{"formula": "HoNi3Ga7", "sg": "R-3c", "xc": "GGA-PBE", "lattice constant a [Å]": 7.677, "lattice parameter c [Å]": 20.39}
{"formula": "ordered Ga0.5Al0.5Sb", "sg": "Cm, No. 8", "case": "+2% (001) biaxial strain", "xc": "GGA-PBE", "ε⊥ (normal to the (001) plane) [%]": -1.982}
{"formula": "GaSbP6", "sg": "R3m", "case": "+1% biaxial strain in the (0001) plane", "xc": "GGA-PBEsol", "density of states N(E) averaged over approximately EF ± 0.2 eV [states/eV per atom]": 0.192, "strain energy Es [meV atom⁻¹]": 1.531, "half-trace of the in-plane stress tensor (compression negative) [GPa]": 1.373}
{"formula": "Y2GaAl3N6 (yttrium gallium aluminum nitride)", "sg": "P3m1, No. 156", "xc": "DFT-LDA", "remark": "without LO-TO splitting", "highest optical phonon frequency at Γ [1/cm]": 722}
{"formula": "Au-Ag-Pd-In compound Au2Ag3Pd3In2", "sg": "Pm, No. 6", "case": "Pm atomic arrangement with 42% mixed pairs", "xc": "PET-OMAD-S (machine-learned potential)", "volume per atom [Å^3/atom]": 16.9}
{"formula": "Heusler LiIrGa2", "xc": "SevenNet-0 (machine-learned potential)", "formation enthalpy [eV atom⁻¹]": -0.51}
{"formula": "ScAl5N6 (scandium aluminum nitride)", "sg": "R3, No. 146", "xc": "GGA-PBE", "lowest ω_opt(Γ) (< 0 if imaginary) [1/cm]": 183.2, "average electronic part of the relative permittivity": 5.009, "long-wavelength index of refraction (isotropic average)": 2.238, "optical anisotropy Δn (ne − no)": 0.062}
{"formula": "hcp Cd", "xc": "SevenNet-0 (machine-learned potential)", "volume per atom [Å^3/atom]": 23.0, "experimental value": "volume 21.59 Å³/atom (diffraction)"}
{"formula": "Ti-Mo-Al compound Ti4MoAl3", "sg": "Cm, No. 8", "case": "-3% (100) biaxial strain", "xc": "r²SCAN", "lattice constant a [Å]": 10.28, "cell length b [Å]": 8.914, "lattice parameter c [Å]": 2.749, "mass density [g/cm³]": 4.878, "mean NN distance [Å]": 2.674, "shortest center-to-vertex distance in the Ti coordination polyhedron [Å]": 2.637}
{"formula": "La2TiRuO6 (lanthanum titanium ruthenium oxide)", "sg": "P4/mmm, No. 123", "xc": "CHGNet 0.3.0 (machine-learned potential)", "remark": "without LO-TO splitting", "highest optical phonon frequency at Γ [1/cm]": 660}
{"formula": "La-Y-Rh-Sn compound LaYRh6Sn4", "sg": "P6/mmm, No. 191", "xc": "GGA-PBE", "formation enthalpy [eV atom⁻¹]": -0.62}
{"formula": "ordered MoSe0.25S1.75", "sg": "Cm, No. 8", "case": "+2.25% (001) biaxial strain", "xc": "PBE+D3(BJ)", "largest Se–ligand distance in the first coordination shell [Å]": 2.533, "ε⊥ (normal to the (001) plane) [%]": -0.893}